HfSnSi$_4$Ge$_6$ in C222 was studied in PBE, where its volume equals 24.4 Å³/atom.
Within Tersoff (force field), C in R$\bar{3}$ (remark: doubtful) is found to have a volume of 5.5 Å³/atom. Measurements on C (Fd-3m) find a volume of 5.67 Å³/atom (diffraction).
Ca$_3$TiCAs$_2$ in P$\bar{6}$m2 was studied in PBE (remark: not the ground state), where its volume equals 23.2 Å³/atom.
MgHgSe2 in P3m1 was studied in vdW-DF-cx, where its volume equals 28.7 Å³/atom.
BaB$_2$ZrO$_6$ in R$\bar{3}$ was studied in PBEsol, where its volume equals 13.0 Å³/atom. Measurements on BaB2ZrO6 (R3c) find a volume of 13.07 Å³/atom (diffraction).
ordered Ga$_{0.2}$Al$_{0.8}$P in Imm2 was studied in PBEsol, where its volume equals 20.4 Å³/atom.
BaCaHf2O6 in P4/mmm (at 10 GPa) was studied in SevenNet-l3i5 (machine-learned potential), where its volume equals 13.6 Å³/atom.
BaMo$_6$S$_8$ in R$\bar{3}$ ((0001) in-plane biaxial strain of +1.6%) was studied in PET-OMat-S (machine-learned potential), where its volume equals 20.7 Å³/atom. Experiment gives unstrained BaMo6S8 (R-3) a volume of 19.54 Å³/atom (177 K, diffraction).